Calculated properties

Formula & Symmetry & Case & Theory & Result & experiment \\
\hline
chromium diarsenide & Pnn2, No. 34 & under an applied pressure of 7.5 GPa & N12 & largest local magnetic moment (spin contribution) 1.654 μB & - \\
carbon dioxide & P4₂/mnm, No. 136 & under an applied pressure of 1 GPa & DFT-LDA & mean atomic volume 11 Å³ per atom & CO2 (Pa-3) at ambient pressure: volume 14.82 Å³/atom (150 K, diffraction) \\